In the lab, GaP (F-43m) shows a volume of 20.24 Å³/atom (diffraction). Within PBE, GaP is found to have a V/N of 20.9 A^3/atom.